Relaxed structures from a DFT study of H on As's site in InAs (F-43m)

They can include metastable forms and reference structures, such as a clean host or a free molecule. Learned potentials proposed many of the starting structures, and made any amorphous part.

A periodic cell (As26HIn27), relaxed in r2SCAN+rVV10:
54
Lattice="9.1235 0 -9.1235 0 9.1235 -9.1235 9.1235 9.1235 0" pbc="T T T"
H 10.601 9.311 -16.776
As 13.677 13.755 -16.69
As 16.685 16.678 -16.676
In 15.149 12.152 -15.201
In 18.198 15.134 -15.176
As 7.764 10.815 -13.851
As 13.576 10.554 -13.795
As 10.57 7.574 -13.676
As 10.687 13.757 -13.696
As 16.688 13.621 -13.641
As 13.744 16.849 -13.629
In 6.088 6.101 -12.159
In 12.181 6.107 -12.168
In 9.094 9.221 -12.225
In 15.213 9.17 -12.159
In 12.175 12.156 -12.221
In 9.132 3.034 -12.1
As 13.681 7.637 -10.651
As 7.554 7.725 -10.694
As 10.652 10.665 -10.663
As 13.735 13.621 -10.678
As 7.597 13.679 -10.653
As 10.699 16.673 -10.688
As 10.618 4.632 -10.623
As 16.843 10.559 -10.53
As 4.4 10.813 -10.487
In 9.071 6.206 -9.176
In 6.025 9.221 -9.155
In 12.199 15.134 -9.17
In 6.153 3.032 -9.113
In 12.16 9.155 -9.116
In 9.124 12.166 -9.127
In 0.124 8.93 -9.006
In 11.849 3.159 -8.781
As 4.576 7.576 -7.676
As 7.63 4.629 -7.626
As 10.649 7.63 -7.601
As 7.588 10.665 -7.599
As 13.702 10.665 -7.608
As 10.638 13.686 -7.611
In 9.478 3.158 -6.405
In 2.896 8.977 -6.228
In 6.146 0.09 -6.056
In 6.083 6.106 -6.065
In 9.133 9.154 -6.091
In 12.154 12.165 -6.093
In 12.229 6.208 -6.022
As 4.55 4.567 -4.575
As 7.6 7.638 -4.566
As 10.639 10.663 -4.546
In 6.073 3.046 -3.055
In 9.094 6.088 -3.059
In 3.069 0.087 -2.98
In 6.069 6.089 -0.035

A periodic cell (As26HIn27, charge -1, atomic moments summing to 0.5 μB), relaxed in r2SCAN+rVV10 with forces of up to 0.29 eV/Å left:
54
Lattice="9.1235 0 -9.1235 0 9.1235 -9.1235 9.1235 9.1235 0" pbc="T T T"
In 15.229 15.233 -18.202
H 10.344 10.469 -17.937
As 13.635 13.661 -16.749
As 16.814 16.8 -16.744
In 11.761 9.462 -15.291
In 9.664 11.931 -15.299
In 9.138 6.116 -15.169
In 6.176 9.181 -15.179
In 15.155 12.169 -15.183
In 12.225 15.232 -15.161
As 13.618 10.629 -13.705
As 7.736 10.703 -13.698
As 16.702 13.699 -13.697
As 13.759 16.773 -13.669
As 10.643 7.62 -13.633
As 10.711 13.709 -13.633
In 15.147 9.124 -12.207
In 18.21 12.17 -12.17
In 6.101 6.093 -12.124
In 12.176 6.081 -12.147
In 3.07 9.126 -12.141
In 9.103 9.1 -12.103
In 6.087 12.161 -12.138
In 12.235 12.194 -12.1
As 16.687 10.613 -10.694
As 10.671 16.652 -10.696
As 10.604 4.563 -10.644
As 7.577 7.608 -10.554
As 13.691 7.596 -10.621
As 10.66 10.652 -10.618
As 7.599 13.677 -10.608
As 13.749 13.695 -10.556
As 4.477 10.683 -10.536
In 6.185 3.049 -9.066
In 3.084 6.121 -9.07
In 9.107 6.053 -9.066
In 6.021 9.128 -9.057
In 12.177 9.133 -9.094
In 9.141 12.165 -9.088
In 11.871 2.966 -8.951
As 10.663 7.595 -7.576
As 13.721 10.648 -7.584
As 7.593 10.655 -7.574
As 10.653 13.7 -7.576
As 7.78 4.422 -7.469
As 4.443 7.726 -7.486
In 6.078 6.064 -6.115
In 9.128 9.123 -6.073
In 12.163 12.151 -6.072
As 4.567 4.546 -4.553
As 7.581 7.593 -4.574
As 10.643 10.636 -4.539
In 9.085 6.058 -3.058
In 0.097 0.034 -0.119
